Calculated properties

rev-vdW-DF2 gives rutile molybdenum(IV) oxide a V/N of 11.0 A^3/atom. Experiment gives it a volume of 11.02 Å³/atom (diffraction).

DFT-PBE predicts that Cr₂Si (chromium silicide) in P3̄m1, no. 164 (-1.6% biaxial strain in the (11-20) plane) (remark: doubtful) has a length of lattice vector a of 4.046 Å, a cell parameter along the c axis of 4.877 Å, a mass density of 6.253 g/cm3, a mean nearest-neighbour distance of 2.418 Å, a minimum distance from Cr to its nearest neighbors of 2.407 Å and a distance from chromium to the furthest atom in its first coordination sphere of 2.942 Å.

r²SCAN+rVV10 gives GeO in P4/nmm (at 1 GPa) (remark: without LO-TO splitting) an ω_max(Γ) of 526 cm-1.

DFT-PBE predicts that Al3N2P in P3m1 has a basal-plane ρλ of 40.21 10⁻¹⁶ Ω m², a ρ × λ parallel to the c axis of 67.59 10⁻¹⁶ Ω m², a polycrystalline Poisson's ratio ν (Hill average) of 0.290, an empirical-model Hv of 9.170 GPa, a longitudinal wave speed cL in a polycrystal of 8.453 km/s and a transverse wave speed cT in a polycrystalline solid of 4.596 km/s.

DFT-PBEsol predicts that In5Al3N8 in C2/m has a V/N of 11.0 A^3/atom.

rVV10 predicts that a 2D slab of SnSb₂Se₂Te₂ has a calculated energy gap of 0.18 eV.

SevenNet-0 (machine-learned potential) predicts that Sr₃HfTi₂O₉ (strontium hafnium titanium oxide) in P4/mmm, no. 123 (-2.4% uniaxial strain along [001]) has a V/N of 12.8 A^3/atom.

PET-OMAD-S (machine-learned potential) predicts that intermetallic Au₃Cu₄ in Imm2, no. 44 (+1% biaxial strain in the (001) plane) has a V/N of 13.9 A^3/atom.